Simulation summary

GGA-PBE gives K₂LiAs (Cmcm, No. 63) a unit cell dimension a of 10.13 Å, a lattice parameter b of 8.118 Å, a cell parameter along the c axis of 6.004 Å, a density ρ of 2.153 g/cm³, a mean nearest-neighbour distance of 2.953 Å and an average distance between As and its 2 nearest neighbours of 2.488 Å. GGA-PBEsol predicts that arsenic substituting for tellurium (As_Te) (site 2 of 3) in ordered GeS₀.₂₅Te₀.₇₅ (Pm, No. 6) (dopant: As, 16.7%) has a unit cell dimension a of 4.187 Å, a lattice parameter b of 4.030 Å, a cell parameter along the c axis of 11.34 Å, an average of the 6 shortest interatomic distances from the doping site of 2.822 Å and a relative change in volume per atom of -4.129 %. PBE+D3(BJ) gives TiSn₂Se₆ (P3̄m1, No. 164) a unit cell dimension a of 3.741 Å and a cell parameter along the c axis of 17.81 Å. r²SCAN predicts that antimony substituting for germanium (Sb_Ge) in WGeSi (C2/m, No. 12) (1/12 substitution) has a unit cell dimension a of 8.666 Å, a lattice parameter b of 3.279 Å, a cell parameter along the c axis of 6.593 Å, an average of the 10 shortest interatomic distances from the doping site of 2.753 Å and a relative change in volume per atom of 1.468 %. r²SCAN predicts that shandite-type Rh₃Pb₂Se₂ has a unit cell dimension a of 5.774 Å and a cell parameter along the c axis of 14.62 Å. In the lab, it shows a = 5.721 Å (293 K, X-ray diffraction). rev-vdW-DF2 gives BiSb₃S₆ (Cm, No. 8) a unit cell dimension a of 6.825 Å, a lattice parameter b of 3.937 Å, a cell parameter along the c axis of 18.55 Å, a density ρ of 5.145 g/cm³, a mean nearest-neighbour distance of 2.736 Å and an average distance between S and its 3 nearest neighbours of 2.765 Å. GGA-PBEsol gives NiAs-type palladium monoantimonide a unit cell dimension a of 4.087 Å and a cell parameter along the c axis of 5.573 Å. When it is measured, a = 4.078, c = 5.593 Å (NiAs type). GGA-PBEsol predicts that antimony substituting for selenium (Sb_Se) (site 1 of 3) in ordered MgSe₀.₇₅Te₀.₂₅ (Cm, No. 8) (doped with 8.33% Sb, biaxially strained by -1.5% in the (001) plane ({10-11} in parent hexagonal indices)) has a unit cell dimension a of 15.50 Å, a lattice parameter b of 4.244 Å, a cell parameter along the c axis of 7.638 Å, an average of the 4 shortest interatomic distances from the doping site of 2.752 Å and a relative change in volume per atom of 0.330 %. GGA-PBE gives sodium substituting for lithium (Na_Li) in LiTi₂O₄ (I4₁/amd, No. 141) (1/4 substitution) a unit cell dimension a of 6.021 Å, a cell parameter along the c axis of 8.525 Å, an average of the 4 shortest interatomic distances from the doping site of 2.131 Å and a relative change in volume per atom of 2.477 %. r²SCAN gives Pd4Au3Ag2In3 (Imm2) a unit cell dimension a of 4.158 Å, a lattice parameter b of 12.34 Å and a cell parameter along the c axis of 8.040 Å. r²SCAN predicts that lead substituting for bismuth (Pb_Bi) (site 1 of 2) in a sheet of Bi₂InSbTe₆ (1/4 substitution) has a unit cell dimension a of 4.343 Å, a lattice parameter b of 7.583 Å, a separation of the outermost nuclei along the surface normal of 7.380 Å, an average of the 6 shortest interatomic distances from the doping site of 3.174 Å and a relative variation of the area per atom of 0.454 %. r²SCAN gives lanthanum substituting for hafnium (La_Hf) in hafnium diboride (HfB₂) (P3̄m1, No. 164) (1/18 substitution) a unit cell dimension a of 3.152 Å, a cell parameter along the c axis of 3.533 Å, an average of the 12 shortest interatomic distances from the doping site of 2.615 Å and a relative change in volume per atom of 2.543 %. GGA-PBE predicts that a (11-20) film of In2SbBi (about 7 Å thick ({110} on the underlying cubic axes)) has a unit cell dimension a of 8.261 Å, a lattice parameter b of 8.262 Å, a mean nearest-neighbour distance of 2.896 Å and a separation of the outermost nuclei along the surface normal of 5.408 Å. PBE+D3(BJ) predicts that chlorine substituting for selenium (Cl_Se) (next to 1 Mo and 2 W) in TaW₂MoSe₈ (Pmm2, No. 25) (1/16 substitution) has a unit cell dimension a of 3.306 Å, a lattice parameter b of 12.50 Å, a cell parameter along the c axis of 5.732 Å, an average of the 3 shortest interatomic distances from the doping site of 2.477 Å and a relative change in volume per atom of -1.908 %. GGA-PBE gives ordered Ba₀.₅Sr₀.₅F₂ (R3̄m, No. 166) a unit cell dimension a of 4.297 Å and a cell parameter along the c axis of 20.99 Å. GGA-PBEsol gives TiWCP (R3m) a unit cell dimension a of 3.134 Å and a cell parameter along the c axis of 17.56 Å. DFT-LDA gives ordered Ga₀.₅Al₁.₅O₃ (R3, No. 146) a unit cell dimension a of 4.785 Å and a cell parameter along the c axis of 12.99 Å. PBE+D3(BJ) predicts that HfZrTiSe₆ (Cm, No. 8) has a unit cell dimension a of 18.97 Å, a lattice parameter b of 3.651 Å, a cell parameter along the c axis of 5.973 Å, a density ρ of 6.355 g/cm³, a mean nearest-neighbour distance of 2.609 Å and a lattice parameter β (conventional cell) of 90.09 deg. GGA-PBE gives ordered PbS₀.₅Se₀.₅ (Pm, No. 6) a unit cell dimension a of 4.346 Å, a lattice parameter b of 4.321 Å, a cell parameter along the c axis of 6.134 Å and a lattice parameter β (conventional cell) of 90.41 deg. GGA-PBE predicts that Mn₃Ir (P6₃/mmc, No. 194) has a unit cell dimension a of 5.166 Å and a cell parameter along the c axis of 4.042 Å. GGA-PBE predicts that In₂PO₅ (P1̄, No. 2) has a unit cell dimension a of 5.330 Å, a lattice parameter b of 6.456 Å, a cell parameter along the c axis of 6.972 Å, a density ρ of 5.385 g/cm³, a mean nearest-neighbour distance of 1.786 Å and an average distance between P and its 4 nearest neighbours of 1.558 Å. Measurements on In2PO5 (P-1) find a = 5.22, b = 6.322, c = 6.789 Å (crystal structure determination, on the paper's own axes). r²SCAN predicts that perovskite-type ScRh₃B has a unit cell dimension a of 4.096 Å. Measurements on it find a = 4.08 Å (powder). PBE+D3(BJ) gives TiSn₂S₆ (C2/m, No. 12) a unit cell dimension a of 12.93 Å, a lattice parameter b of 3.571 Å, a cell parameter along the c axis of 8.539 Å, a density ρ of 4.147 g/cm³, a mean nearest-neighbour distance of 2.501 Å and a lattice parameter β (conventional cell) of 104.0 deg. GGA-PBEsol predicts that Na2CuTiS4 (P-6m2) has a unit cell dimension a of 4.002 Å and a cell parameter along the c axis of 11.72 Å.